r²SCAN predicts that Ge1 S2 Sc2 Te2 in Imm2 (remark: doubtful: it relaxed to a cell whose proportions differ from the given one's by over 8%) has a calculated Eg (direct) of 0.789 eV. AM05 predicts that N1 Nb1 O1 in I41md ((001) in-plane biaxial strain of +1.5%) has a total energy per atom referenced to zero strain of 6.759 meV atom⁻¹ and a ⟨σ∥⟩ (tension positive) of 5.424 GPa. r²SCAN predicts that Al1 Ga1 O3 in Pm-3m (remark: without LO-TO splitting) has an ω_max(Γ) of 868 1/cm. PBE gives IrCo4Al7 in Pmmm (-0.5% biaxial strain in the (001) plane) a longest Co bond length in the first coordination shell of 2.727 angstrom and an out-of-plane strain normal to (001) of 0.194 %. r2SCAN+rVV10 gives Mo2 S1 Se2 Te1 in P3m1 (P3m1 configuration, 27% heteroatomic pairs) a calculated energy gap of 0.26 eV. PBE+D3(BJ) gives Ge2 N8 Si3 Sn1 in Pm (uniaxial strain ∥ [001]: -1%) a calculated energy gap of 2.67 eV. mBJ gives defect chalcopyrite CdGa2Se4 in I-4 a calculated Eg (direct) of 2.553 eV. Experiment gives it a smallest direct gap of 2.32 eV (thiogallate, 300 K, allowed transition, optical). PBEsol+SOC predicts that a free-standing 2D crystal of Ga2 S1 Se1 has a calculated Eg (direct) of 2.187 eV. PBEsol predicts that Bi2 O2 Se1 in I4/mmm ((001) in-plane biaxial strain of +0.8%) (remark: without LO-TO splitting) has an ω_max(Γ) of 423 1/cm. WC predicts that Au1 In1 O1 in P4222 (remark: doubtful: it includes the strain energy of another functional's geometry) has an E_f of -0.17 eV atom⁻¹. PBE+U predicts that Ag1 Fe1 Ge2 O6 in C222 has a mean atomic volume of 17.1 Å³ per atom. PBEsol gives Li2 Nb1 O6 Ta1 in C2 (uniaxial strain ∥ [010]: +3.6%) a longest Li bond length in the first coordination shell of 2.050 angstrom and a mean strain normal to the load axis of -0.290 %. SevenNet-l3i5 (machine-learned potential) predicts that Cr1 Mn1 S1 Te1 in P3m1 has a mean atomic volume of 18.7 Å³ per atom. PBEsol predicts that Br1 H5 Pb3 in Cmc21 (4.5 GPa) has a mean atomic volume of 14.8 Å³ per atom. RPBE gives Ba2PbWO6 in I4/m (remark: doubtful: it includes the strain energy of another functional's geometry) an E_f of -2.34 eV atom⁻¹. PBE gives SnSiO4 in Cmmm (-1% uniaxial strain along [001]) a longest O bond length in the first coordination shell of 2.298 angstrom and a mean strain normal to the load axis of 0.316 %. PBEsol gives Ag1 F2 H1 Li2 in P-3m1 ((0001)-plane biaxial strain: +3%, cell clamped out of plane) (remark: doubtful) a DOS near EF (about ±0.2 eV) of 0.080 states/eV per atom. rSCAN predicts that B2 Mo1 in P63/mmc (8 GPa) has a calculated energy gap of 0.00 eV. Measurements on B2 Mo1 (phase not stated) at ambient pressure find a band gap of 0 eV (a metal, no gap). r²SCAN predicts that corundum-type Ga2O3 has a mean atomic volume of 9.6 Å³ per atom. In the lab, Ga2O3 (C2/m) shows a volume of 10.44 Å³/atom (273 K, diffraction). PBE+D3 gives trigonal Se in P3221 ((10-10) in-plane biaxial strain of -1.2%) a mean atomic volume of 25.5 Å³ per atom. In experiments on unstrained Se (P3221), the volume is 27.10 Å³/atom (diffraction). r2SCAN+rVV10 gives GeC in P63/mmc a calculated Eg (direct) of 0.725 eV. PBEsol predicts that Hf2SnSiO8 in I-4m2 (+4.5% biaxial strain in the (100) plane) (remark: without LO-TO splitting) has an ω_max(Γ) of 859 1/cm. MACE-MPA-0 (machine-learned potential) gives rorisite (CaFCl) in P4/nmm a mean atomic volume of 17.4 Å³ per atom. Measurements on CaFCl (P4/nmm) find a volume of 17.23 Å³/atom (diffraction). Tersoff (force field) predicts that GeSi5 in P3m1 has a mean atomic volume of 20.4 Å³ per atom. PBE predicts that L11 NiCu has a mean atomic volume of 11.3 Å³ per atom. Stillinger-Weber (force field) predicts that Cd3 S2 Se2 Zn1 in Pm has a mean atomic volume of 24.9 Å³ per atom. PBE gives Y2In3AlN6 in Amm2 (remark: doubtful: it includes the strain energy of another functional's geometry) an E_f of -0.49 eV atom⁻¹. PBE predicts that rock-salt TiN in Fm-3m has a DOS near EF (about ±0.2 eV) of 0.426 states/eV per atom and a mean Fermi velocity ⟨vF⟩ of 6.995 10⁵ m/s. MACE-MPA-0 (machine-learned potential) predicts that Ge4 Ir1 Pd2 Pt1 in Pm has a mean atomic volume of 16.4 Å³ per atom. GFN1-xTB (tight binding) predicts that Ge5 Si3 in P3m1 (uniaxial strain ∥ [0001]: -1.2%) has a mean atomic volume of 23.2 Å³ per atom. r²SCAN gives Sn3GeO8 in Pmmm a mean atomic volume of 11.5 Å³ per atom. PBEsol predicts that Ge1 N8 Si4 Sn1 in Pm has an effective mass of electrons of 0.42 m₀.